Computed values

compound & space group & system & functional & remark & cell volume per atom [Å³ per atom] & experiment \\
\hline
tetragonal Nb$_{2}$Pd & I4/mcm, no. 140 & under biaxial strain of -2.4% in the (001) plane & optB86b-vdW & - & 17 & - \\
trigonal Cd$_{5}$ZnS$_{2}$Te$_{4}$ & P3m1, no. 156 & - & DFT-PBEsol & - & 30 & - \\
BaZnOS & P3m1 & - & HISS+SOC & - & 21 & BaZnOS (Cmcm): volume = 19.47 Å³/atom (240 K, diffraction) \\
monoclinic Sc$_{6}$In$_{2}$GaS$_{3}$ & C2/m, no. 12 & - & MACE-MPA-0 (machine-learned potential) & - & 21 & - \\
Hf2SiGeO8 & I-4m2 & - & PET-OMat-S (machine-learned potential) & - & 11 & - \\
orthorhombic ordered LaZn$_{0.5}$Cd$_{0.5}$ & Pmm2, no. 25 & - & hybrid DFT (HSE06) & - & 29 & - \\
CuRhO2 & P63/mmc & - & PET-MAD-S 1.6 (machine-learned potential) & - & 12 & CuRhO2 (R-3m): volume = 11.71 Å³/atom (diffraction) \\
B2 CoAl & Pm-3m & - & mBEEF & - & 11 & - \\
rhombohedral ordered MgS$_{0.5}$Se$_{0.5}$ & R$\bar{3}$m, no. 166 & - & DFT (r2SCAN) & - & 19 & - \\
orthorhombic ordered Si$_{0.5}$Ge$_{0.5}$ & I2$_{1}$2$_{1}$2$_{1}$, no. 24 & - & DFT-PBEsol & - & 21 & - \\
tetragonal Cu$_{4}$Si & I4/m, no. 87 & - & DFT (LDA) & - & 11 & - \\
LaPd5Al2 & I4/mmm & - & PET-OMat-S (machine-learned potential) & - & 17 & - \\
orthorhombic Zr$_{5}$Al & Cmmm, no. 65 & - & r²SCAN+rVV10 & - & 22 & - \\
tetragonal Zr$_{3}$Zn$_{2}$Sn & P4/mmm, no. 123 & - & hybrid DFT (HSE06) & - & 20 & - \\
tetragonal ScV$_{2}$Al$_{4}$ & I4/mmm, no. 139 & - & MS2 & - & 16 & - \\
orthorhombic NbPd & Pmma, no. 51 & - & rMS-RPBEl & - & 16 & - \\
Hg3BeSeTe3 & Pmm2 & - & PET-OMAD-S (machine-learned potential) & - & 30 & - \\
CsInS2 & C2/c & - & DFT (r2SCAN) & - & 35 & - \\
orthorhombic CaLa$_{2}$CuAl$_{3}$Ge$_{2}$ & Amm2, no. 38 & - & DFT-PBEsol & - & 21 & - \\
gray elemental selenium & - & - & PBEsol+D3(BJ) & doubtful: it relaxed to a cell whose proportions differ from the given one's by over 8% & 22 & volume = 26.10 Å³/atom (diffraction) \\
tetragonal ordered Cd$_{0.4}$Zn$_{0.6}$O & I$\bar{4}$m2, no. 119 & - & DFT (r2SCAN) & - & 13 & - \\
hcp Hf & P63/mmc & - & TPSS & - & 22 & volume = 22.35 Å³/atom (diffraction) \\
CuAlO2 & I-42d & - & MACE-MPA-0 (machine-learned potential) & - & 11 & CuAlO2 (R-3m): volume = 10.04 Å³/atom (diffraction) \\
phi-AgIn$_{2}$ & I4/mcm, no. 140 & - & WC & - & 22 & volume = 22.17 Å³/atom (diffraction) \\